First-principles data

formula; symmetry; system; functional; remark; cell volume per atom [Å³ per atom]; lab value
SO3 (sulphur trioxide); Pnma; -; HSE06 hybrid DFT; doubtful: it relaxed to a cell whose proportions differ from the given one's by over 8%; 12.9; SO3 (Pna21): volume 14.49 Å³/atom (diffraction)
WRh3; I4/mmm; at p = 5 GPa; optB86b-vdW; -; 13.9; WRh3 (P63/mmc) at ambient pressure: volume 14.00 Å³/atom (diffraction)
FePt2; Immm; -; r2SCAN meta-GGA; -; 14.5; -
Co5In; P-62m; -; r2SCAN meta-GGA; -; 12.4; -
BaAgInGa2; Imm2; -; MACE-MPA-0 (machine-learned potential); -; 25.4; -
ordered AlP0.25As0.75; R3m; -; WC; -; 22.3; -
PtNiSi2; Pmn2_1; -; MACE-MPA-0 (machine-learned potential); -; 13.8; -
Cs2SrMnI6; Fm-3m; -; DFT (PBEsol); -; 43.3; -
ordered Mg0.25Cd0.75S0.5Se0.5; Pm; -; r2SCAN+rVV10; -; 26.0; -
MoTiCN; P2/m; -; HISS; -; 9.6; -
HfTaSi2O7; C2; -; r2SCAN meta-GGA; -; 11.8; -
HfMoSn2S8; C2/m; -; MACE-MPA-0 (machine-learned potential); -; 23.0; -
ordered La2Si0.5Ge0.5S; I-4m2; -; HSE06 hybrid DFT; -; 28.0; -
ordered Mg0.25Zn0.5Cd0.25S0.25Te0.75; Pm; -; DFT (PBEsol); -; 28.2; -
CsRbHCl; R3m; (0001) biaxial strain, ε = -0.8%; HSE06 hybrid DFT; -; 35.1; -
Zr2Si (dizirconium silicide); I4/mcm; -; optB88-vdW; -; 19.6; volume 19.39 Å³/atom (diffraction)